DFT results

- Cr<sub>2</sub>Be<sub>3</sub>Si (chromium beryllium silicide) (space group Cmcm, orthorhombic), no spin: r2SCAN V/N 9 Å³ per atom
- BaMoO3(SeO3) (space group P21/c): r2SCAN+rVV10 magnetization M 0.0 μB/atom
- FeV2O4 (space group Fddd): PBE+U ΔH<sub>f</sub> -2.3 eV/atom
- ordered Cs<sub>0.5</sub>Rb<sub>0.5</sub>F<sub>2</sub> (space group I4<sub>1</sub>/amd, tetragonal): PBE0 maximum local magnetic moment 0.48 μ_B, magnetization 0.00 T, energy of the lowest non-ferromagnetic order relative to the ferromagnetic state 0.0 meV per magnetic atom
- Li1 N3 Si2 (space group Cmc2<sub>1</sub>, orthorhombic): evGW0 from r2SCAN E<sub>g</sub>^dir (evGW₀) 8.09 eV
- kesterite CZGS: PBE density 4.27 g/cm3, energy relative to the most stable decomposition products -3 meV per atom, E<sub>coh</sub> per atom 3.48 eV/atom; vs measured: Cu2ZnGeS4 (orthorhombic wurtz-stannite, Pmn21): density = 4.37 g/cm³ (observed)
- delta-Ni<sub>2</sub>Si: r2SCAN V/N 11 Å³ per atom; vs measured: volume = 10.92 Å³/atom (diffraction)
- Br4 O3 Ta2 (space group I4<sub>1</sub>32, cubic): r2SCAN V/N 34 Å³ per atom